Computed values

Formula; Symmetry; Case; lab value; Theory; Calculated energy band gap [eV]
GaCu2Si; P4/mmm; -; -; HSE06; 0.00
rocksalt InTe; -; -; InTe (I4/mcm): band gap = 0.22 eV (polycrystal, optical absorption); OFR2; 0.00
GaAlTa8Ge2; P422; -; -; HSEsol+SOC; 0.00
CSe; Pnma; -; -; HSE06+D3; 4.19
CdSr2BaTe4; P2/m; -; -; MN15; 2.40
Sn2TiZrC4; P3m1; -; -; HSE06; 1.80
NbTaGa2O8; Cm; -; -; B3LYP+SOC; 5.57
ZnMgO2; P4/mmm; pressurized to 10 GPa; ZnMgO2 (alloy, P63mc): band gap = 4.5 eV (film); LMBJ; 3.99